First-principles data

At the DFT-PBEsol level, alpha-NiS (P63/mmc) (-1.2% biaxial strain in the (0001) plane) shows a cell volume per atom of 13 Å3/atom. Experiment gives unstrained NiS (P63/mmc) a volume of 13.71 Å³/atom (300 K, diffraction).

According to DFT-PBE, open-framework elemental silicon (Si24) (+3% biaxial strain in the (100) plane) has a cell volume per atom of 23 Å3/atom. When unstrained Si (Fd-3m) is measured, the volume is 20.02 Å³/atom (300 K, diffraction).

At the SevenNet-l3i5 (machine-learned potential) level, Li$_4$RuIrO$_6$ (C2) shows a cell volume per atom of 9 Å3/atom.

At the rev-vdW-DF2 level, TaNb$_2$C$_3$ (Immm) shows a cell volume per atom of 11 Å3/atom.

According to DFT-PBE, Y$_2$Al$_3$N$_5$ (I4/mmm) has a cell volume per atom of 12 Å3/atom.

At the DFT (r2SCAN) level, Sc$_3$InGa$_2$N$_6$ (C2) shows a cell volume per atom of 11 Å3/atom.

At the SevenNet-0 (machine-learned potential) level, GaAlBAs$_3$ (P3m1) (-0.8% biaxial strain in the (0001) plane) shows a cell volume per atom of 20 Å3/atom.

According to PET-OMAD-S+D3(BJ) (machine-learned potential), CsCl-type caesium auride (Pm-3m) (at 8 GPa) has a cell volume per atom of 26 Å3/atom. Experimentally, CsAu (Pm-3m) at ambient pressure has a volume of 38.71 Å³/atom (diffraction).

According to DFT-PBEsol, half-Heusler MgAuSn (F-43m) (at 6 GPa) has a cell volume per atom of 21 Å3/atom. In experiments on MgAuSn (F-43m) at ambient pressure, the volume is 21.95 Å³/atom (diffraction).

At the DFT-PBE level, ZrVF$_6$ (I4/mmm) shows a cell volume per atom of 17 Å3/atom. Experimentally, ZrVF6 (Fm-3m) has a volume of 16.74 Å³/atom (diffraction).

According to MACE-MPA-0 (machine-learned potential), α-molybdenum monoboride has a cell volume per atom of 10 Å3/atom. When it is measured, the volume is 10.23 Å³/atom (diffraction).

According to optB88-vdW, ZnSn$_3$O$_4$ (P4mm) has a cell volume per atom of 18 Å3/atom.

According to DFT-PBEsol, CsRbSnI$_6$ (F-43m) (+0.75% biaxial strain in the (111) plane) has a cell volume per atom of 43 Å3/atom.

At the PBE+D3(BJ) level, VPtTe$_4$ (P2/m) (-3% biaxial strain in the (001) plane) shows a cell volume per atom of 24 Å3/atom.

According to DFT-PBEsol, lead(II) zirconate (Amm2) (at 1.5 GPa) has a cell volume per atom of 14 Å3/atom. In experiments on PbZrO3 (Amm2) at ambient pressure, the volume is 14.36 Å³/atom (diffraction).

According to DFT-PBEsol, silicon(IV) oxide (P6$_2$22) (-2.4% biaxial strain in the (10-10) plane) has a cell volume per atom of 14 Å3/atom. Experimentally, unstrained SiO2 (P6222) has a volume of 13.23 Å³/atom (diffraction).

At the DFT-PBEsol level, CuAu-I AlGaAs$_2$ (-3% biaxial strain in the (110) plane) shows a cell volume per atom of 22 Å3/atom.

At the DFT (LDA) level, hexagonal FeTe (P63/mmc) (-1% uniaxial strain along [0001]) (remark: doubtful) shows a cell volume per atom of 18 Å3/atom. In experiments on unstrained FeTe (P63/mmc), the volume is 17.67 Å³/atom (diffraction).

At the PET-OMAD-S (machine-learned potential) level, AgLi3H8N4 (I-4) shows a cell volume per atom of 8 Å3/atom.

At the PET-MAD-S 1.6 (machine-learned potential) level, Sn$_2$C$_5$Si (P3m1) shows a cell volume per atom of 12 Å3/atom.

According to MACE-MPA-0 (machine-learned potential), PtPd$_2$Co$_3$Si$_3$ (Amm2) has a cell volume per atom of 13 Å3/atom.

At the DFT-PBE level, GeBi$_2$S$_2$Te$_2$ (I-4m2) shows a cell volume per atom of 29 Å3/atom.

According to PET-MAD-S 1.6 (machine-learned potential), NbWMo$_2$ (Fm-3m) has a cell volume per atom of 16 Å3/atom.

At the PET-OMat-S (machine-learned potential) level, Si$_2$GeN$_4$ (P1) (-0.5% uniaxial strain along [010]) shows a cell volume per atom of 11 Å3/atom.